Computed values

[r²SCAN+D3(BJ)] C2F4 (space group P2_1/c, #14), at 2 GPa: frequency of the lowest Γ-point optical mode (negative values denote imaginary frequencies) = 74.55 cm⁻¹
[DFT-r2SCAN] W2Al (space group I4/mmm): average volume per atom = 15.5 Å3/atom
[OFR2] ordered BaGa0.5Al3.5 (space group P-4m2, #115): average volume per atom = 23.0 Å3/atom
[DFT-HSE06] B2NP (space group R3m, #160), -0.75% biaxial strain in the (0001) plane: calculated band-gap energy = 0.79 eV
[rSCAN] rock-salt RbCl (space group Fm-3m): calculated band-gap energy = 5.39 eV; vs observed: band gap = 8.3 eV
[r²SCAN+rVV10+SOC] Cr2Pd (space group P4/nmm, #129), at 2 GPa: calculated band-gap energy = 0.00 eV
[PBEsol+SOC] NiAgC4N4 (space group Cmcm, #63): magnetization M = 0.00 μ_B/atom
[DFT-PBEsol] MgZr3C (space group Pm-3m, #221): formation energy per atom = -0.38 eV per atom
[PBEsol+DMFT] Ti2WB6 (space group R-3m, #166): calculated band-gap energy = 0.00 eV
[PBEsol+DMFT] RuCoAl (space group Cmcm, #63), -1.6% biaxial strain in the (001) plane: maximum long-time d-shell magnetic moment in the paramagnetic phase = 1.010 μ_B, largest instantaneous d-shell magnetic moment = 1.675 μ_B, ratio of the quasiparticle effective mass to the band mass = 2.317
[DFT (LDA)] TiMo7 (space group P4/mmm, #123), -1% biaxial strain in the (001) plane: density of electronic states g(E) within roughly 0.2 eV on either side of the Fermi level = 0.505 states/eV per atom
[DFT-PBEsol] ZnTiF6 (space group Fm-3m) (remark: doubtful): hole eff. mass (directional harmonic avg.) = 1.188 m_0
[AM05] ScRu2Ga (space group Fm-3m), on the lattice of ScCu2Ga: calculated band-gap energy = 0.00 eV
[optB88-vdW] AgSc2AsSe2 (space group I-4m2, #119): formation energy per atom = -1.01 eV per atom
[PET-OMAD-S (machine-learned potential)] InAl4Sb5 (space group Imm2) (remark: without LO-TO splitting): highest optical phonon frequency at Γ = 319 cm⁻¹
[rVV10] ordered GeSe0.5Te0.5 (space group R3m, #160): hole eff. mass (directional harmonic avg.) = 0.314 m_0, shear modulus (VRH average) = 11.51 GPa, Young's modulus E in the Hill approximation = 30.63 GPa, elastic constant C11 = 65.47 GPa, elastic constant C12 = 27.46 GPa
[DFT-PBEsol] Ta2HfSi3C6 (space group P3m1, #156): frequency of the lowest Γ-point optical mode (negative values denote imaginary frequencies) = 31.11 cm⁻¹
[MACE-MPA-0 (machine-learned potential)] SrAu2In5 (space group C2/m): average volume per atom = 25.7 Å3/atom
[SCAN0] Pb2SnGeP4 (space group I-4): calculated min. direct gap = 1.207 eV
[DFT-PBEsol] FrRbAg2Te2 (space group P-3m1, #164), +3.38% shear strain between [11-20] and [1-100]: energy difference ΔE with respect to the unstrained lattice = 2.287 meV per atom, shear stress = 0.614 GPa
[DFT-HSE06] BaAl2B2O7 (space group R32): calculated band-gap energy = 4.16 eV; vs observed: optical gap = 6.19 eV
[DFT-PBEsol] ordered AlP0.625Sb0.375 (space group Pm, #6): frequency of the lowest Γ-point optical mode (negative values denote imaginary frequencies) = 32.77 cm⁻¹
[MACE-MPA-0 (machine-learned potential)] Z-phase NbCrN, -2% uniaxial strain along [001]: energy difference ΔE with respect to the unstrained lattice = 3.131 meV per atom, stress along the uniaxial loading direction (positive for tension) = -4.986 GPa
[mBEEF] Pd, -0.8% biaxial strain in the (110) plane: density of electronic states g(E) within roughly 0.2 eV on either side of the Fermi level = 2.017 states/eV per atom, average Fermi velocity = 3.070 10⁵ m/s, polarization-averaged intraband plasma energy = 7.486 eV, ⟨ρλ⟩ (orientational average) = 4.540 10⁻¹⁶ Ω m², energy difference ΔE with respect to the unstrained lattice = 0.765 meV per atom, half-trace of the in-plane stress tensor (compression negative) = -1.405 GPa; vs observed: unstrained Pd (Fm-3m): plasma energy = 5.5 eV